Calculated properties

formula & symmetry & case & lab value & functional & remark & result \\
\hline
InGaP2 & P3m1, No. 156 & - & Ga0.5In0.5P (alloy, F-43m): band gap 1.85 eV (direct) & PBE0 & - & computed smallest direct gap 2.161 eV \\
CdPbSe2 & P4mm, No. 99 & at 1 GPa & - & r²SCAN+rVV10 & - & density of states within about 0.2 eV of the Fermi level 0.117 states/eV per atom \\
InGaAsSb & R3m, No. 160 & at 2 GPa & - & GGA-PBE & without LO-TO splitting & highest zone-center phonon 240 cm⁻¹ \\
Zr2CN & P3m1, No. 156 & - & - & PW91 & - & density of states within about 0.4 eV of the Fermi level 0.243 states/eV per atom \\
SnHfSi2O8 & Imm2, No. 44 & -0.8% biaxial strain in the (001) plane & - & GGA-PBEsol & - & volume 10.0 Å³ per atom \\
NiAs-type AuSn & - & - & volume 22.35 Å³/atom (diffraction) & PBE+D3 & - & volume 22.9 Å³ per atom \\
cobalt(II) selenide & P6_3/mmc, No. 194 & at 2 GPa & - & LAK & - & density of states within about 0.2 eV of the Fermi level 0.595 states/eV per atom; mean Fermi velocity 3.410 10⁵ m/s \\
Mo2S3Se & - & sheet & - & LDA+SOC & doubtful & electron affinity 4.10 eV \\
BiFe2AlO6 & R3, No. 146 & - & - & GGA-PBE & - & lattice constant a 5.255 Å; lattice constant c 14.14 Å; density 6.535 g/cm³; mean distance to the nearest neighbour 1.981 Å; shortest distance from Al to its first shell of neighbours 1.952 Å; longest distance from Al to its first shell of neighbours 1.966 Å \\
Ti8CN3 & C222, No. 21 & at 4 GPa & - & GGA-PBEsol & - & volume 12.2 Å³ per atom \\
WMo3S4Te4 & Pm, No. 6 & -1.5% biaxial strain in the (001) plane & - & rev-vdW-DF2 & - & lattice constant a 5.677 Å; lattice constant b 3.294 Å; lattice constant c 13.67 Å; density 7.211 g/cm³; mean distance to the nearest neighbour 2.511 Å; shortest distance from Mo to its first shell of neighbours 2.402 Å \\
CsVMo2O8 & P-3m1, No. 164 & - & - & WC & - & magnetic moment 0.17 μB per atom \\
ZrTiPtSe6 & R3, No. 146 & on the lattice of ZrSnPtSe6 & - & rev-vdW-DF2 & - & mean distance to the nearest neighbour 2.596 Å; mean distance from the Ti site to its 6 nearest neighbours 2.600 Å \\
FeCoNi & P2/m, No. 10 & -1.6% uniaxial strain along [001] & - & EAM (force field) & - & volume 11.1 Å³ per atom \\
CoNi4Si10 & I4/m, No. 87 & - & - & SevenNet-l3i5 (machine-learned potential) & - & volume 13.2 Å³ per atom \\
SnSi7 & P-43m, No. 215 & - & - & r²SCAN & - & Poisson's ratio (Hill average) 0.219; Vickers hardness (empirical estimate) 9.088 GPa; longitudinal speed of sound in a polycrystal 7.448 km/s; transverse speed of sound in a polycrystal 4.466 km/s; elastic Debye temperature 527.5 K \\
Hg3ZnS3Se & Pm, No. 6 & - & - & Stillinger-Weber (force field) & without LO-TO splitting & highest zone-center phonon 414 cm⁻¹ \\
TaMo & Cmmm & +0.75% biaxial strain in the (100) plane & - & GGA-PBE & - & lowest optical phonon at the zone centre (negative if imaginary) 164.7 cm⁻¹ \\
Cd4TeSe3 & P-43m & on the lattice of Hg4TeSe3 & - & HSE & - & computed band gap 1.40 eV \\
GdCuAs2 & P4/nmm, No. 129 & - & - & GGA-PBE & - & magnetic moment 1.73 μB per atom \\
CsCl-type cobalt monosilicide & - & - & - & DFT-LDA & - & volume 10.1 Å³ per atom \\
Ni6MoSi6 & P6/mmm & +2.4% biaxial strain in the (0001) plane & - & GFN1-xTB (tight binding) & - & energy relative to the unstrained cell 5.478 meV/atom; mean in-plane stress, positive in tension 2.376 GPa \\
La4AgCoO8 & Cmmm & - & - & PBE+U & - & formation energy -2.86 eV per atom \\
Co2Ti2NiCuAl6 & Pmm2 & - & - & r²SCAN & - & computed band gap 0.00 eV \\